DFT results

Mo3Al in #63
functional: MS2
average DOS within approximately ±0.2 eV of the Fermi level: 0.899 states/eV per atom

Hf2Ru in #139, at the lattice parameters of Ti2Ru
functional: vdW-DF3-opt1
average DOS within approximately ±0.2 eV of the Fermi level: 0.711 states/eV per atom
average Fermi velocity: 4.734 10⁵ m/s

BeZn4S4Te in #160, -1.2% uniaxial strain parallel to [11-20]
functional: PET-MAD-S 1.6 (machine-learned potential)
strain energy: 0.812 meV per atom
uniaxial stress (tension positive): -1.060 GPa

Au2Si in Cmcm
functional: sX-LDA
calculated band-gap energy: 0.00 eV

Sr2CdH6 in #225
functional: LDA
bulk modulus B0: 49 GPa

NbW2MoSi8 in #65
functional: r²SCAN
average DOS within approximately ±0.4 eV of the Fermi level: 0.202 states/eV per atom

Sn4CGe3 in #156
functional: PET-OMAD-S (machine-learned potential)
wavenumber of the lowest-lying optical phonon at the Brillouin zone centre (negative if imaginary): 31.22 1/cm

MnNiPtAl in #216
functional: r²SCAN
D_calc: 10.36 g/cm3
mean NN distance: 2.595 Å
lattice constant a: 5.993 Å
average Ni-site bond length (8 nearest neighbors): 2.595 Å

Li2InAlSeS3 in #1
functional: HSE
calculated minimum direct band gap: 3.769 eV

WMo8 in #139, biaxial ε∥ = +1.2%, (100) plane
functional: r²SCAN
wavenumber of the lowest-lying optical phonon at the Brillouin zone centre (negative if imaginary): 120.8 1/cm

LiFe2IO6 in #146
functional: GGA-PBEsol
stiffness matrix element C33: 118.4 GPa
stiffness matrix element C44: 21.40 GPa
largest atomic spin magnetic moment: 3.523 μ_B
Poisson's ratio from the Hill-averaged bulk and shear moduli: 0.369
isotropic aggregate VP: 4.693 km s⁻¹
polycrystalline transverse sound velocity: 2.138 km s⁻¹

La2YScO8 in #8
functional: r²SCAN
remark: doubtful
conduction-band effective mass: 2.38 m0

Sr2HfO4 in #55, biaxial ε∥ = -1.5%, (001) plane
functional: vdW-DF3-opt1
atomic volume: 14.3 Å^3/atom

In4AlAs5 in #119
functional: LDA
remark: doubtful: the gap is so narrow that the bands may be crossed or inverted
calculated minimum direct band gap: 0.030 eV

CoAgSn2 in #164
functional: r²SCAN
in-plane ρλ product: 7.784 10⁻¹⁶ Ω m²
ρ0λ along c: 32.77 10⁻¹⁶ Ω m²

WTiSi3C5 in #156
functional: LDA
average DOS within approximately ±0.2 eV of the Fermi level: 0.339 states/eV per atom

CdHgSeTe in #6, +1.6% uniaxial deformation along [001], cell otherwise fixed
functional: MACE-MPA-0 (machine-learned potential)
wavenumber of the lowest-lying optical phonon at the Brillouin zone centre (negative if imaginary): 23.08 1/cm

MoNi6In in #123
functional: GGA-PBEsol
bulk modulus B0: 210 GPa

NaGaSi in #194
functional: SevenNet-l3i5 (machine-learned potential)
modulus of rigidity (Hill average): 15.40 GPa
VRH Young's modulus: 40.85 GPa
stiffness matrix element C11: 113.7 GPa
stiffness matrix element C12: 52.99 GPa
stiffness matrix element C13: 13.47 GPa
stiffness matrix element C33: 37.38 GPa

Ba3Mg3Sb2AsH3 in #146
functional: HISS
remark: without LO-TO splitting
maximum zone-center phonon frequency (no LO-TO splitting): 1052 1/cm

Zn3S2Se in #156, +3% biaxial strain in (0001), no Poisson relaxation
functional: PET-OMAD-S+D3(BJ) (machine-learned potential)
strain energy: 18.85 meV per atom
average in-plane stress (tensile positive): 4.807 GPa

SrCa2LaNi in #123
functional: PET-OMat-S (machine-learned potential)
modulus of rigidity (Hill average): 13.90 GPa
VRH Young's modulus: 35.10 GPa
stiffness matrix element C11: 41.27 GPa
stiffness matrix element C12: 12.55 GPa
stiffness matrix element C13: 15.58 GPa
stiffness matrix element C33: 54.81 GPa

Cd2GaAl2 in #10
functional: mBEEF
ΔHf: 0.17 eV/atom

Ti8Al2BiSb in #2
functional: GGA-PBEsol
average DOS within approximately ±0.4 eV of the Fermi level: 0.909 states/eV per atom
modulus of rigidity (Hill average): 64.30 GPa
VRH Young's modulus: 163.8 GPa
ω_max(Γ) of the simulation cell: 316.7 1/cm
ΔE_mix vs. C2/m Ti4AlSb and C2/m Ti4AlBi: 1.668 meV per atom
Poisson's ratio from the Hill-averaged bulk and shear moduli: 0.274

Cu5AuGa2 in #139
functional: PET-OMAD-S (machine-learned potential)
modulus of rigidity (Hill average): 33.82 GPa
VRH Young's modulus: 93.45 GPa
ω_max(Γ) of the simulation cell: 233.3 1/cm
Poisson's ratio from the Hill-averaged bulk and shear moduli: 0.382
isotropic aggregate VP: 4.094 km s⁻¹
polycrystalline transverse sound velocity: 1.791 km s⁻¹

Ag2InAlS2Se2 in C2
functional: M06-2X
calculated band-gap energy: 4.55 eV

HfSb2 in I4/mcm
functional: LAK
atomic volume: 24.9 Å^3/atom
experiment: HfSb2 (Pnnm): volume = 24.00 Å³/atom (diffraction)

Mo2W5 in #166
functional: HSE
average DOS within approximately ±0.2 eV of the Fermi level: 0.368 states/eV per atom

AlGa2B2P5 in #44
functional: SevenNet-0 (machine-learned potential)
bulk modulus B0: 88 GPa

γ-TaNO, -3% uniaxial strain parallel to [001]
functional: HISS+SOC
calculated band-gap energy: 4.05 eV
experiment: unstrained TaNO (C2/m): band gap = 2.03 eV (powder, optical)

CaAgAl6 in #123
functional: PET-OMat-S (machine-learned potential)
atomic volume: 20.2 Å^3/atom

TiPt2Ga in #194
functional: GGA-PBEsol
wavenumber of the lowest-lying optical phonon at the Brillouin zone centre (negative if imaginary): 47.11 1/cm
e-ph resistivity at room temperature (I ∥ ab): 24.44 uOhm cm
ρph(300 K) along c: 87.34 uOhm cm
electron-phonon coupling constant λ: 0.435
mean free path of electrons at room temperature: 5.673 nm